Computed values

A neutral H vacancy (site 3 of 5) in C6NH6Br3 (space group P21/m) (32-atom cell, from the pure elements) was studied in SevenNet-0+D3(BJ) (machine-learned potential), where its defect formation energy equals 2.5 eV.
Li substituting for Cu in Ti2FePt2CuAl2 (space group P-4m2) (1 in 4) was studied in r2SCAN, where its substitution energy equals -0.4 eV.
Within HSE12s, a (11-20)-oriented film of Zr2WVC4 (about 8 Å thick, with Nb for the outermost Zr) is found to have a calculated band gap of 0.0 eV.
Hf_Al in monoclinic aluminum niobate (1 in 6) was studied in r²SCAN+rVV10, where its calculated widest gap near the Fermi level equals 3.561 eV and its calculated gap between filled and empty levels equals 0.236 eV.
Within HSE06, Na2In2SiS6 (space group Cc) is found to have a calculated widest gap near the Fermi level of 3.486 eV and a calculated gap between filled and empty levels of 3.486 eV. As measured, it has a band gap of 3.27 eV (monoclinic).
Within LDA, a neutral Te vacancy (site 3 of 7) in Cd6HgTe7 (space group R3m) (42-atom cell) is found to have a calculated widest gap near the Fermi level of 0.287 eV and a calculated gap between filled and empty levels of 0.287 eV.
a MAX-phase V2CGe(11-20) slab (4.5 Å film) was studied in PBEsol, where its density of states within about 0.2 eV of the Fermi level equals 0.894 states/eV per atom.
Within MACE-MPA-0 (machine-learned potential), tetragonal Sc5Bi4Te (space group I4/m) is found to have an energy of formation of -0.8 eV per atom.
triclinic Mn2TiSe4 (space group P-1) was studied in PBEsol, where its volume equals 18 Å³ per atom.
a hexagonal HfAuZn4(11-20) slab (space group P6/mmm) (6.4 Å film) was studied in PBEsol, where its density of states within about 0.2 eV of the Fermi level equals 0.460 states/eV per atom.
an orthorhombic InSn5(010) slab (space group Cmmm) (14.4 Å film) was studied in r2SCAN, where its mean distance to the nearest neighbour equals 3.147 Å, its distance between the film's outermost nuclei equals 11.68 Å and its shortest distance between two atoms equals 3.081 Å.
Within r2SCAN, face-centered cubic platinum is found to have a Poisson's ratio (Hill average) of 0.408, a longitudinal speed of sound in a polycrystal of 4.042 km/s, a transverse speed of sound in a polycrystal of 1.592 km/s and an elastic Debye temperature of 216.2 K. Experimentally, Pt (Fm-3m) has a Poisson's ratio of 0.39 (298 K), a longitudinal speed of sound of 3.96 km/s (polycrystal, 293 K), a transverse speed of sound of 1730 m/s (293 K) and a Debye temperature of 240 K (calorimetric, low-temperature limit).
Within PBEsol, the (101) surface of Sc3RhCo2 (space group P4/mmm) (11.8 Å film) is found to have a surface energy of 2.3 J/m².
a tetragonal CdZn2SSe2(100) slab (space group I-4m2) (6.0 Å film) was studied in LDA (remark: doubtful: it includes the strain energy of another functional's geometry), where its surface energy equals 0.6 J/m².
Within PBEsol, cubic manganese hexafluorotitanate (MnTiF6) (space group Fm-3m) is found to have a largest spin moment on one atom of 4.304 μB.
monoclinic WMo3Se2Te6 (space group Cm) was studied in HSE06, where its calculated widest gap near the Fermi level equals 0.946 eV and its calculated gap between filled and empty levels equals 0.946 eV.
A (010) slab of monoclinic yttrium niobate (YNbO4) (space group P2/c) (5.4 Å film) was studied in MACE-MPA-0 (machine-learned potential), where its surface energy equals 1.1 J/m².
Within PBEsol, a (11-20) film of GaAl3P3As (about 10 Å thick (on the ordered crystal's own axes), with N for the outermost As) is found to have an ionization potential of 5.6 eV.
orthorhombic RbScGaF7 (space group Amm2) was studied in r2SCAN, where its calculated band gap equals 5.8 eV.
Within r2SCAN, monoclinic Sr3CaGe2S8 (space group C2) is found to have a mean electron mass of 0.63 electron masses.
Within rMS-RPBEl, a monoclinic Hf4S(001) slab (space group P2/c) (5.7 Å film) is found to have a work function of 3.1 eV.
Within PBEsol, trigonal NbMoSeTe3 (space group P3m1) is found to have a density of states within about 0.4 eV of the Fermi level of 0.551 states/eV per atom and a largest spin moment on one atom of 0.000 μB.
Within PBEsol, orthorhombic cobalt diselenide is found to have a density of states within about 0.4 eV of the Fermi level of 0.720 states/eV per atom.
S_Te (next to 1 Ge and 2 Sb) in a sheet of GeSbTe3 (4.17% S) was studied in r2SCAN, where its height between the outermost atoms equals 7.335 Å, its mean distance from the doped site to its 3 nearest neighbours equals 2.614 Å and its change in area per atom equals -0.662 %.